Calculated properties

We ran Stillinger-Weber (force field) on CdHg4Te5 (space group I-4m2) and found that its VRH shear modulus G is 15.44 GPa, its E_VRH is 41.31 GPa, its elastic modulus C11 is 65.03 GPa, its elastic modulus C12 is 27.50 GPa, its elastic modulus C13 is 34.60 GPa and its elastic modulus C33 is 57.84 GPa. When Hg0.8Cd0.2Te (alloy, F-43m) is measured, the Young's modulus is 48.1 GPa (single crystal, (111) face, Bridgman-grown).
We ran AM05 on α-ZrSi (space group Pnma) and found that its calculated bandgap energy is 0.00 eV. When it is measured, the band gap is 0 eV (B27, metallic, no gap).
We ran PET-OMAD-S (machine-learned potential) on triclinic AgAl7 intermetallic (space group P-1) and found that its bulk modulus K is 81 GPa.
We ran DFT (LDA) on rhombohedral CsSbCl6 (space group R-3) and found that its VRH shear modulus G is 9.26 GPa, its E_VRH is 24.02 GPa, its elastic modulus C11 is 34.65 GPa, its elastic modulus C12 is 13.62 GPa and its elastic modulus C13 is 9.36 GPa.
When ScRu3C (space group Pm-3m) is calculated with MACE-MPA-0 (machine-learned potential) (remark: without LO-TO splitting), the highest Γ-point phonon frequency is 439 1/cm.
We ran SCAN on Rb2Li2SnO4 (space group C2/m) (remark: doubtful: it includes the strain energy of another functional's geometry) and found that its E_form is -1.90 eV per atom.
When orthorhombic potassium niobium oxide K3NbO4 (space group Imm2) (in the unit cell of Tl3NbO4) is calculated with DFT-HSE06, the calculated direct band gap is 4.307 eV.
We ran GFN1-xTB (tight binding) on B4NP2As (space group Cm) and found that its lowest zone-center optical phonon frequency (negative if imaginary) is 149.2 1/cm.
When In3AlAs2Sb2 (space group Fmm2) is calculated with DFT-PBEsol, the VRH shear modulus G is 24.93 GPa, the E_VRH is 64.35 GPa, the νH is 0.291, the hardness (Vickers, empirical estimate) is 3.764 GPa, the longitudinal wave velocity of the polycrystalline aggregate is 3.989 km s⁻¹ and the isotropic aggregate VS is 2.166 km s⁻¹.
When cubic ruthenium silicide Ru2Si (space group Fm-3m) is calculated with MS1, the D(E) averaged from about 0.2 eV below to about 0.2 eV above EF is 1.096 states/eV per atom and the mean Fermi speed is 5.063 10⁵ m/s.
When CdZn3SSe3 (space group Cm) is calculated with Stillinger-Weber (force field), the lowest zone-center optical phonon frequency (negative if imaginary) is 78.99 1/cm.
When hexagonal Ti2SbP (space group P63/mmc) (in the unit cell of Zr2SbP) is calculated with DFT-r2SCAN (remark: doubtful), the ab-plane electron-phonon resistivity at 300 K is 72.39 μΩ-cm, the ρc (phonon-limited, 300 K) is 62.85 μΩ-cm, the electron-phonon coupling strength λ is 0.208 and the electron MFP at 300 K is 5.873 nm.
We ran DFT (LDA) on hexagonal aluminum lutetium oxide AlLuO3 (space group P-6m2) and found that its ⟨ε∞⟩ is 3.388, its zero-frequency electronic refractive index (directional average) is 1.841 and its birefringence Δn (ne − no) is 0.230. In the lab, AlLuO3 (Pnma) shows a refractive index of 1.94 (298 K, Ce-activated).
When monoclinic Sr2CP2BrI (space group Cm) is calculated with DFT (LDA), the calculated direct band gap is 1.590 eV.
We ran DFT-r2SCAN on BaSrMgMoO6 (space group F-43m) (at 20 GPa) and found that its volume per atom is 11.5 A^3/atom.
We ran MACE-MPA-0 (machine-learned potential) on BaCd2Ge2 (space group I4/mmm) and found that its volume per atom is 25.7 A^3/atom. Experimentally, it has a volume of 25.03 Å³/atom (298 K, diffraction).